Computed values

CH3Cl (space group Cmc21), 3 GPa
functional: optB88-vdW
volume: 10 Å³/atom

BiSrCsBr6 (space group P312), (11-20)-plane biaxial strain: +1.6%
functional: DFT (PBEsol)
volume: 44 Å³/atom

AlRu3Ta2 (space group P4/mmm)
functional: MS2
volume: 15 Å³/atom

ZnScAl2 (space group F-43m)
functional: DFT (PBEsol)
volume: 17 Å³/atom

Cs2HgBr (space group Cmcm)
functional: HISS
volume: 52 Å³/atom

Ti3Se (space group R-3c)
functional: HSE06 hybrid DFT
volume: 18 Å³/atom

CaSr2BaO4 (space group Cmmm)
functional: DFT (PBEsol)
volume: 17 Å³/atom

RbNa2SbSeS3 (space group Cm)
functional: r2SCAN meta-GGA
volume: 29 Å³/atom

Zn2STe (space group R3m), +1% biaxial strain in the (10-10) plane
functional: r2SCAN meta-GGA
volume: 24 Å³/atom

In5P2As3 (space group Cm), 3 GPa
functional: GFN1-xTB (tight binding)
volume: 26 Å³/atom

Zr2Ge (space group I4/mcm)
functional: DFT-LDA
volume: 19 Å³/atom

InGa5P3Bi3 (space group P3m1)
functional: optPBE-vdW
volume: 28 Å³/atom

CaNaCs2F6 (space group Fm-3m), 6 GPa
functional: r2SCAN+D3(BJ)
volume: 16 Å³/atom

In2Mg (space group Cmmm)
functional: SevenNet-0 (machine-learned potential)
volume: 25 Å³/atom

AlGa3Sb4 (space group Pmm2)
functional: r2SCAN meta-GGA
volume: 29 Å³/atom

AlGa4Sb3As2 (space group Imm2)
functional: HSE06 hybrid DFT
volume: 27 Å³/atom

stannite-type ZnCu2SiTe4
functional: BEEF-vdW
volume: 28 Å³/atom

ceria (cerium(IV) oxide), uniaxial strain ε = -0.75% along [001]
functional: DFT (PBEsol)
volume: 13 Å³/atom
measured: unstrained CeO2 (Fm-3m): volume 13.20 Å³/atom (diffraction)

Au2SiBi2 (space group P21/m)
functional: DFT (PBEsol)
volume: 24 Å³/atom

PtMo2HfS8 (space group C2/m)
functional: r2SCAN meta-GGA
volume: 20 Å³/atom

Cd3S2Se (space group R3m)
functional: DFT (PBEsol)
volume: 26 Å³/atom

Al2Ag2Se3Te (space group C2), (001)-plane biaxial strain: -1%
functional: PET-OMAD-S (machine-learned potential)
volume: 25 Å³/atom

NaLi2MoF6 (space group R-3), +1.5% uniaxial strain along [0001]
functional: r2SCAN meta-GGA
volume: 12 Å³/atom

Ru2CaGeP (space group Fmm2)
functional: DFT-LDA
volume: 16 Å³/atom